DFT results

compound & symmetry & expt. & theory & remark & ΔH$_{f}$ [eV per atom] \\
\hline
w-boron nitride & No. 186 & formation enthalpy -263.2 kJ/mol (powder, 298.15 K, fluorine bomb calorimetry) & PET-OMat-S (machine-learned potential) & - & -1.24 \\
AlGaO$_{3}$ & No. 8 & - & LDA & doubtful: it includes the strain energy of another functional's geometry & -2.83 \\